Sc2InAlN4 in No. 12, uniaxial strain ε = -0.8% along [100] | PET-MAD-S 1.6 (machine-learned potential) | V/N 10.8 Å³ per atom
Ag3SnF7 in Cm, at 2 GPa | DFT-PBEsol | V/N 13.5 Å³ per atom
CsK3Cu3Ag in No. 25 | HSEsol+SOC | V/N 35.3 Å³ per atom
CoSnSi in No. 216 | DFT-PBEsol | V/N 15.8 Å³ per atom
BaCu2GeSe4 in No. 23, under biaxial strain of -0.75% in the (001) plane | DFT-PBEsol | V/N 24.6 Å³ per atom
Sr3SSe2 in No. 164 | DFT-r2SCAN | V/N 29.7 Å³ per atom
Mg3Pd2AuGa3 in P-62m | DFT-r2SCAN | V/N 16.8 Å³ per atom
Hf4InB2P in No. 187 | DFT-PBEsol | V/N 17.1 Å³ per atom
Pb4ZnSe2Te3 in No. 160 | DFT-r2SCAN | V/N 31.4 Å³ per atom
MnZnSe2 in No. 115 | DFT (LDA) | V/N 20.5 Å³ per atom
CuLa2N2 in I4/mmm | DFT-PBEsol | V/N 16.9 Å³ per atom
Na3H2F in No. 164 | mBEEF | V/N 13.2 Å³ per atom
Zr2TiNi in No. 99 | DFT-r2SCAN | V/N 18.1 Å³ per atom
NaLi2F3 in I4/mmm | DFT-r2SCAN | V/N 10.4 Å³ per atom
Ni2CuAl in I4/mmm, +1% biaxial strain in the (001) plane | PET-OMat-S (machine-learned potential) | V/N 11.6 Å³ per atom
Ba3SrHf2SeS7 in No. 1 | DFT-PBEsol | V/N 29.6 Å³ per atom
TiCr5 in No. 12, under biaxial strain of -2.4% in the (010) plane | DFT-r2SCAN | V/N 11.7 Å³ per atom
Si4GeC3 in P-43m, -0.8% biaxial strain in the (001) plane | DFT-PBEsol | V/N 12.5 Å³ per atom
In5Sb3Se3 in Pmm2 | r²SCAN+SOC | V/N 34.3 Å³ per atom
CsRbGeBr4 in No. 107, under biaxial strain of +2% in the (110) plane | DFT-PBEsol | V/N 37.4 Å³ per atom
InGaAlAs3 in No. 9 | MACE-MPA-0 (machine-learned potential) | V/N 25.4 Å³ per atom
Mg2PbSnSe4 in No. 25 | DFT (LDA) | V/N 23.5 Å³ per atom
L12 TaCo3 in No. 221, under biaxial strain of +0.75% in the (001) plane | rev-vdW-DF2 | V/N 11.9 Å³ per atom; vs observed: unstrained TaCo3 (Pm-3m): volume 12.36 Å³/atom (diffraction)
WNi2 in P6/mmm | DFT-PBEsol | V/N 12.0 Å³ per atom
HfZnNiAl in No. 216 | DFT-PBEsol | V/N 14.6 Å³ per atom
η-Ti3N2 in No. 166, under 5 GPa | GFN1-xTB (tight binding) | V/N 10.6 Å³ per atom
ordered Ba0.75Sr0.25 in No. 65 | DFT (LDA) | V/N 52.1 Å³ per atom
MgVO3 in No. 63 | r²SCAN+D3(BJ)-ATM | V/N 13.8 Å³ per atom; vs observed: MgVO3 (Cmmm): volume 13.88 Å³/atom (diffraction)
Hg3ZnSe3Te in No. 160 | DFT-PBEsol | V/N 28.4 Å³ per atom
GaSbTa2O8 in No. 3 | MACE-MPA-0 (machine-learned potential) | V/N 12.4 Å³ per atom
Au5Al3 in P4/mmm | DFT-r2SCAN | V/N 16.3 Å³ per atom
Mg6GaSn in P4/mmm | DFT-r2SCAN | V/N 21.1 Å³ per atom